In experiments on CaZnOS (P63mc), the optical gap is 4.5 eV (the peak of the host exciton's band, not its onset, at 10 K, by luminescence excitation spectroscopy, on a powder). We ran DFT (PBEsol) on CaZnOS [P63mc] (-1.5% uniaxial strain along [11-20]) and found that its theoretical band gap is 2.71 eV.
Experiment gives BaO (Fm-3m) a band gap of 4.0 eV (rocksalt). When rock-salt BaO [Fm-3m] is calculated with DFT-LDA, the theoretical band gap is 1.71 eV.
When Be2C3 [Pnnm] is calculated with DFT (PBEsol), the theoretical band gap is 0.96 eV.
Experiment gives ZnTiO3 (R-3) a band gap of 3.1 eV. When LN-type zinc metatitanate is calculated with DFT-LDA, the theoretical band gap is 2.93 eV.
When Al2N4SnZn [Pm] (keeping the Sc2ZnSnN4 lattice) is calculated with HSE06 hybrid DFT, the theoretical band gap is 1.71 eV.
When I2KTl [R3m] is calculated with r2SCAN meta-GGA, the theoretical band gap is 3.30 eV.
When Mg5Sn2Ti [C222] is calculated with SOGGA, the theoretical band gap is 0.00 eV.
When Lu2PdPtP2 [Cm] is calculated with HSE12s, the theoretical band gap is 0.00 eV.
When Ba6S3Se5Zr [Fmm2] is calculated with vdW-DF3-opt1, the theoretical band gap is 1.88 eV.
We ran SOGGA on Au2CuPd2Sn [R3m] (keeping the Au2CuIn2Sn lattice) and found that its theoretical band gap is 0.00 eV.
As measured, unstrained Cu2CdSiS4 (Pmn21) has a band gap of 2.52 eV (powder, UV/Vis/NIR diffuse reflectance). We ran M05-2X on Cu2CdSiS4 [Pmn21] (-0.75% uniaxial strain along [010]) and found that its theoretical band gap is 5.04 eV.
When MgTiRhTl [F-43m] is calculated with HSE06 hybrid DFT, the theoretical band gap is 0.76 eV.